Hg₄OF₆ [P6₃mc]
functional: r²SCAN
bulk over shear modulus: 5.30
longitudinal sound speed: 3.53 km/s
transverse sound speed: 1.37 km/s
mean sound speed: 1.55 km/s
Debye temperature: 190 K
minimum lattice thermal conductivity: 0.59 W/(m K)

La₄S₇ [I4̄2m]
functional: r²SCAN
remark: metallic, and in good metals electrons carry most of the heat
bulk over shear modulus: 1.98
longitudinal sound speed: 5.23 km/s
transverse sound speed: 2.87 km/s
mean sound speed: 3.20 km/s
Debye temperature: 328 K
minimum lattice thermal conductivity: 0.72 W/(m K)

Mo₃Bi₁₀O₂₄ [C2]
functional: r²SCAN
bulk over shear modulus: 1.97
longitudinal sound speed: 3.63 km/s
transverse sound speed: 2.00 km/s
mean sound speed: 2.23 km/s
Debye temperature: 265 K
minimum lattice thermal conductivity: 0.68 W/(m K)

Au₃PdSr₂ [Pmm2]
functional: r²SCAN
remark: metallic, and in good metals electrons carry most of the heat
bulk over shear modulus: 3.33
longitudinal sound speed: 2.94 km/s
transverse sound speed: 1.36 km/s
mean sound speed: 1.54 km/s
Debye temperature: 156 K
minimum lattice thermal conductivity: 0.37 W/(m K)

Ga₉Ag₂Mg₃ [Immm]
functional: r²SCAN
remark: metallic, and in good metals electrons carry most of the heat
bulk over shear modulus: 4.43
longitudinal sound speed: 3.80 km/s
transverse sound speed: 1.58 km/s
mean sound speed: 1.79 km/s
Debye temperature: 203 K
minimum lattice thermal conductivity: 0.56 W/(m K)

InNi₃ [P6₃/mmc]
functional: r²SCAN
remark: metallic, and in good metals electrons carry most of the heat
bulk over shear modulus: 2.59
longitudinal sound speed: 5.16 km/s
transverse sound speed: 2.61 km/s
mean sound speed: 2.92 km/s
Debye temperature: 373 K
minimum lattice thermal conductivity: 1.1 W/(m K)
lab value: Debye temperature = 297 K (single crystal, calorimetric, low-temperature specific heat)

InZnNiZr [F4̄3m]
functional: r²SCAN
remark: metallic, and in good metals electrons carry most of the heat
bulk over shear modulus: 2.68
longitudinal sound speed: 4.81 km/s
transverse sound speed: 2.40 km/s
mean sound speed: 2.69 km/s
Debye temperature: 315 K
minimum lattice thermal conductivity: 0.83 W/(m K)

Ba2CaC6O6N6 [R-3]
functional: r²SCAN
bulk over shear modulus: 2.38
longitudinal sound speed: 5.05 km/s
transverse sound speed: 2.62 km/s
mean sound speed: 2.93 km/s
Debye temperature: 377 K
minimum lattice thermal conductivity: 1.1 W/(m K)

Zr₅ScP₆ [C2/m]
functional: r²SCAN
remark: metallic, and in good metals electrons carry most of the heat
bulk over shear modulus: 1.66
longitudinal sound speed: 6.89 km/s
transverse sound speed: 3.98 km/s
mean sound speed: 4.42 km/s
Debye temperature: 498 K
minimum lattice thermal conductivity: 1.2 W/(m K)

YbNiGa2 [Cmcm]
functional: r²SCAN
remark: metallic, and in good metals electrons carry most of the heat
bulk over shear modulus: 2.05
longitudinal sound speed: 3.85 km/s
transverse sound speed: 2.09 km/s
mean sound speed: 2.33 km/s
Debye temperature: 269 K
minimum lattice thermal conductivity: 0.67 W/(m K)

Sn₂Sr₆NS [Fm3̄m]
functional: r2SCAN+rVV10
remark: metallic, and in good metals electrons carry most of the heat
bulk over shear modulus: 1.54
longitudinal sound speed: 4.29 km/s
transverse sound speed: 2.53 km/s
mean sound speed: 2.80 km/s
Debye temperature: 264 K
minimum lattice thermal conductivity: 0.52 W/(m K)

NaVO2 [C2/m]
functional: r2SCAN+U
bulk over shear modulus: 1.52
longitudinal sound speed: 7.52 km/s
transverse sound speed: 4.45 km/s
mean sound speed: 4.93 km/s
Debye temperature: 671 K
minimum lattice thermal conductivity: 1.9 W/(m K)

Mn₄ZrHf [P6₃mc]
functional: r²SCAN
remark: metallic, and in good metals electrons carry most of the heat
bulk over shear modulus: 1.04
longitudinal sound speed: 4.92 km/s
transverse sound speed: 3.19 km/s
mean sound speed: 3.50 km/s
Debye temperature: 412 K
minimum lattice thermal conductivity: 0.98 W/(m K)

La4AsSeS2 [P2/m]
functional: r2SCAN+rVV10
remark: metallic, and in good metals electrons carry most of the heat
bulk over shear modulus: 1.83
longitudinal sound speed: 4.82 km/s
transverse sound speed: 2.71 km/s
mean sound speed: 3.01 km/s
Debye temperature: 299 K
minimum lattice thermal conductivity: 0.63 W/(m K)

SnTiBa₂O₆ [Fm3̄m]
functional: r²SCAN
bulk over shear modulus: 1.57
longitudinal sound speed: 6.86 km/s
transverse sound speed: 4.03 km/s
mean sound speed: 4.47 km/s
Debye temperature: 560 K
minimum lattice thermal conductivity: 1.5 W/(m K)

SnNi₂Y₂ [P4/mbm]
functional: r²SCAN
remark: metallic, and in good metals electrons carry most of the heat
bulk over shear modulus: 2.46
longitudinal sound speed: 4.51 km/s
transverse sound speed: 2.32 km/s
mean sound speed: 2.59 km/s
Debye temperature: 285 K
minimum lattice thermal conductivity: 0.70 W/(m K)

In₂Y [I4₁/amd]
functional: r²SCAN
remark: metallic, and in good metals electrons carry most of the heat
bulk over shear modulus: 1.76
longitudinal sound speed: 3.90 km/s
transverse sound speed: 2.22 km/s
mean sound speed: 2.46 km/s
Debye temperature: 249 K
minimum lattice thermal conductivity: 0.54 W/(m K)

AlAg₃Ba [Cmcm]
functional: r²SCAN
remark: metallic, and in good metals electrons carry most of the heat
bulk over shear modulus: 3.14
longitudinal sound speed: 3.26 km/s
transverse sound speed: 1.54 km/s
mean sound speed: 1.74 km/s
Debye temperature: 182 K
minimum lattice thermal conductivity: 0.44 W/(m K)

AlNa₃K₆Sb₄ [P6₃/mmc]
functional: r2SCAN+rVV10
bulk over shear modulus: 1.64
longitudinal sound speed: 3.52 km/s
transverse sound speed: 2.04 km/s
mean sound speed: 2.27 km/s
Debye temperature: 210 K
minimum lattice thermal conductivity: 0.41 W/(m K)

CoHfGe₂ [P4/nmm]
functional: r²SCAN
remark: metallic, and in good metals electrons carry most of the heat
bulk over shear modulus: 1.70
longitudinal sound speed: 4.80 km/s
transverse sound speed: 2.75 km/s
mean sound speed: 3.06 km/s
Debye temperature: 363 K
minimum lattice thermal conductivity: 0.91 W/(m K)

CaB3O5(OH) [Pna21]
functional: r²SCAN
bulk over shear modulus: 1.94
longitudinal sound speed: 8.05 km/s
transverse sound speed: 4.45 km/s
mean sound speed: 4.96 km/s
Debye temperature: 701 K
minimum lattice thermal conductivity: 2.1 W/(m K)

Cs2Na2B10O17 [C2/c]
functional: r²SCAN
bulk over shear modulus: 1.48
longitudinal sound speed: 4.82 km/s
transverse sound speed: 2.88 km/s
mean sound speed: 3.18 km/s
Debye temperature: 411 K
minimum lattice thermal conductivity: 1.1 W/(m K)

La3Pt8Ge3 [C2/m]
functional: r²SCAN
remark: metallic, and in good metals electrons carry most of the heat
bulk over shear modulus: 3.52
longitudinal sound speed: 3.72 km/s
transverse sound speed: 1.69 km/s
mean sound speed: 1.91 km/s
Debye temperature: 211 K
minimum lattice thermal conductivity: 0.55 W/(m K)

Ga₅Y₄Ge₂ [P2/m]
functional: r²SCAN
remark: metallic, and in good metals electrons carry most of the heat
bulk over shear modulus: 1.86
longitudinal sound speed: 4.72 km/s
transverse sound speed: 2.64 km/s
mean sound speed: 2.94 km/s
Debye temperature: 315 K
minimum lattice thermal conductivity: 0.72 W/(m K)

Ca2FePtO6 [C2/m]
functional: r2SCAN+U
bulk over shear modulus: 3.16
longitudinal sound speed: 6.30 km/s
transverse sound speed: 2.97 km/s
mean sound speed: 3.34 km/s
Debye temperature: 441 K
minimum lattice thermal conductivity: 1.3 W/(m K)

La2MgPd4Al3 [P-4m2]
functional: r²SCAN
remark: metallic, and in good metals electrons carry most of the heat
bulk over shear modulus: 5.99
longitudinal sound speed: 4.15 km/s
transverse sound speed: 1.53 km/s
mean sound speed: 1.74 km/s
Debye temperature: 190 K
minimum lattice thermal conductivity: 0.54 W/(m K)

SnIn₂Se₄ [C2/m]
functional: r2SCAN+rVV10
bulk over shear modulus: 2.21
longitudinal sound speed: 3.58 km/s
transverse sound speed: 1.90 km/s
mean sound speed: 2.13 km/s
Debye temperature: 211 K
minimum lattice thermal conductivity: 0.46 W/(m K)

AuCa₈P₅ [I4̄]
functional: r²SCAN
bulk over shear modulus: 1.63
longitudinal sound speed: 5.20 km/s
transverse sound speed: 3.02 km/s
mean sound speed: 3.35 km/s
Debye temperature: 345 K
minimum lattice thermal conductivity: 0.75 W/(m K)

BaLaCuSe2S [Cmcm]
functional: r2SCAN+rVV10
bulk over shear modulus: 1.82
longitudinal sound speed: 4.03 km/s
transverse sound speed: 2.27 km/s
mean sound speed: 2.53 km/s
Debye temperature: 253 K
minimum lattice thermal conductivity: 0.54 W/(m K)

Mo₂NbTi₂ [R3̄m]
functional: r²SCAN
remark: metallic, and in good metals electrons carry most of the heat
bulk over shear modulus: 3.10
longitudinal sound speed: 5.74 km/s
transverse sound speed: 2.73 km/s
mean sound speed: 3.07 km/s
Debye temperature: 359 K
minimum lattice thermal conductivity: 0.96 W/(m K)

CrSc₃C₄ [Immm]
functional: r²SCAN
remark: metallic, and in good metals electrons carry most of the heat
bulk over shear modulus: 1.29
longitudinal sound speed: 9.14 km/s
transverse sound speed: 5.64 km/s
mean sound speed: 6.23 km/s
Debye temperature: 820 K
minimum lattice thermal conductivity: 2.2 W/(m K)

V₂TiTe₆ [P1̄]
functional: r2SCAN+rVV10
remark: metallic, and in good metals electrons carry most of the heat
bulk over shear modulus: 1.98
longitudinal sound speed: 2.85 km/s
transverse sound speed: 1.57 km/s
mean sound speed: 1.75 km/s
Debye temperature: 173 K
minimum lattice thermal conductivity: 0.37 W/(m K)